Calculated properties

[DFT-HSE06] Mn2Fe5Pt in Imm2, at the lattice parameters of Mn2Fe5Ni (remark: doubtful: the cells may be in different spin or electronic states, so their differences needn't come from the stated change): density of states within about 0.2 eV of the Fermi level = 0.587 states/eV per atom
[optB88-vdW] SnNi3 in I4/mmm: density of states within about 0.2 eV of the Fermi level = 0.878 states/eV per atom
[WC] CuIn2Bi in R3m: density of states within about 0.2 eV of the Fermi level = 0.438 states/eV per atom, mean Fermi velocity = 9.176 10⁵ m/s
[WC] Pd5S in C2/m: density of states within about 0.2 eV of the Fermi level = 0.824 states/eV per atom
[optPBE-vdW] NbSn in R-3m: density of states within about 0.2 eV of the Fermi level = 0.883 states/eV per atom, mean Fermi velocity = 4.531 10⁵ m/s, energy relative to the I4/mmm structure = 159.3 meV/atom
[HSE06+D3(BJ)] TiSnTaS6 in P3m1, at the lattice parameters of TiSnTaSe6: density of states within about 0.2 eV of the Fermi level = 0.287 states/eV per atom
[DFT-PBEsol] PtGe4S3Te2 in I4mm: density of states within about 0.2 eV of the Fermi level = 0.317 states/eV per atom
[MS-B86bl] V4RhPt in F-43m, biaxially strained by +3.6% in the (001) plane: density of states within about 0.2 eV of the Fermi level = 0.827 states/eV per atom
[MN12-SX] TaPd in P4/nmm, biaxially strained by +3% in the (001) plane: density of states within about 0.2 eV of the Fermi level = 0.365 states/eV per atom, mean Fermi velocity = 6.528 10⁵ m/s
[HISS] Ba3GeAlSn2 in Imm2, -4.5% uniaxial strain along [100]: density of states within about 0.2 eV of the Fermi level = 0.472 states/eV per atom, energy relative to the unstrained cell = 15.74 meV/atom, uniaxial stress, positive in tension = -3.402 GPa
[DFT-r2SCAN] Mo2CdC in R3m, at the lattice parameters of Mo2GaC: density of states within about 0.2 eV of the Fermi level = 0.640 states/eV per atom, mean Fermi velocity = 3.546 10⁵ m/s
[r²SCAN+rVV10] RuNiCuAl in P4mm: density of states within about 0.2 eV of the Fermi level = 0.922 states/eV per atom, mean Fermi velocity = 3.079 10⁵ m/s
[DFT-r2SCAN] Sc4AuAg2Cd in R-3m: density of states within about 0.2 eV of the Fermi level = 0.755 states/eV per atom, shear modulus (Hill average) = 36.40 GPa, Young's modulus (Hill average) = 96.29 GPa, elastic constant C11 = 149.3 GPa, elastic constant C12 = 68.66 GPa, elastic constant C13 = 53.18 GPa
[DFT-PBEsol] Ir3Ga in Fm-3m: density of states within about 0.2 eV of the Fermi level = 1.861 states/eV per atom, mean Fermi velocity = 1.916 10⁵ m/s, spin polarisation near the Fermi level = -7.38 %, largest spin moment on one atom = 0.125 μB
[rVV10+SOC] C54 TiGe2 in Fddd, +1% biaxial strain in the (010) plane: density of states within about 0.2 eV of the Fermi level = 0.408 states/eV per atom, energy relative to the unstrained cell = 3.049 meV/atom, mean in-plane stress, positive in tension = 2.892 GPa
[DFT-r2SCAN] UCu2P2 in P-3m1, biaxially strained by +0.75% in the (10-10) plane: density of states within about 0.2 eV of the Fermi level = 0.338 states/eV per atom, spin polarisation near the Fermi level = 93.16 %, largest spin moment on one atom = 2.066 μB [experiment: unstrained UCu2P2 (P-3m1): ordered moment 2 μB (for U)]
[DFT-r2SCAN] Nb2Co7 in C2/m (remark: doubtful): density of states within about 0.2 eV of the Fermi level = 1.007 states/eV per atom, spin polarisation near the Fermi level = -45.02 %, largest spin moment on one atom = 1.789 μB
[DFT-HSE06] Ti2PdNiSi4 in Pm: density of states within about 0.2 eV of the Fermi level = 0.241 states/eV per atom
[TASK] HfZrTaSe6 in R3: density of states within about 0.2 eV of the Fermi level = 0.391 states/eV per atom
[DFT-PBEsol] LaLu5IrS2 in Amm2: density of states within about 0.2 eV of the Fermi level = 0.861 states/eV per atom
[DFT (LDA)] NbMnRuGa in F-43m, -4.5% biaxial strain in the (001) plane: density of states within about 0.2 eV of the Fermi level = 0.991 states/eV per atom, mean Fermi velocity = 2.471 10⁵ m/s, spin polarisation near the Fermi level = -25.92 %, largest spin moment on one atom = 0.312 μB, energy relative to the unstrained cell = 54.24 meV/atom, mean in-plane stress, positive in tension = -13.38 GPa
[DFT-PBEsol] SrPd2ZnAl in I-4m2: density of states within about 0.2 eV of the Fermi level = 0.430 states/eV per atom, shear modulus (Hill average) = 22.20 GPa, Young's modulus (Hill average) = 61.05 GPa, elastic constant C11 = 107.2 GPa, elastic constant C12 = 52.29 GPa, elastic constant C13 = 77.76 GPa
[DFT-r2SCAN] InGa2 in I4/mmm, biaxially strained by +2% in the (001) plane: density of states within about 0.2 eV of the Fermi level = 0.403 states/eV per atom, mean Fermi velocity = 14.11 10⁵ m/s
[HSE03] NaAuF4 in P4/mmm: density of states within about 0.2 eV of the Fermi level = 0.106 states/eV per atom
[DFT-r2SCAN] Fe6CoSi in P4/mmm: density of states within about 0.2 eV of the Fermi level = 0.670 states/eV per atom, spin polarisation near the Fermi level = -48.32 %, largest spin moment on one atom = 2.551 μB
[DFT-HSE06] Cu4AgAl5 in P4/mmm, -1.2% uniaxial strain along [110]: density of states within about 0.2 eV of the Fermi level = 0.251 states/eV per atom, energy relative to the unstrained cell = 0.484 meV/atom, uniaxial stress, positive in tension = -0.783 GPa
[DFT-HSE06] LaZnAl2Sn in I4mm: density of states within about 0.2 eV of the Fermi level = 0.425 states/eV per atom
[rev-vdW-DF2] InTe3 in Cmcm: density of states within about 0.2 eV of the Fermi level = 0.418 states/eV per atom
[vdW-DF-cx] WTiS4 in Cm: density of states within about 0.2 eV of the Fermi level = 0.572 states/eV per atom
[LDA (VWN)] Ti2Ir in I4/mcm: density of states within about 0.2 eV of the Fermi level = 1.319 states/eV per atom
[DFT (LDA)] VCo6Ge in P4/mmm, -1% biaxial strain in the (001) plane: density of states within about 0.2 eV of the Fermi level = 1.413 states/eV per atom, spin polarisation near the Fermi level = -16.44 %, largest spin moment on one atom = 1.165 μB
[DFT (LDA)] RuCu3Al5 in I-4m2, +2.4% uniaxial strain along [100], other dimensions held: density of states within about 0.2 eV of the Fermi level = 0.482 states/eV per atom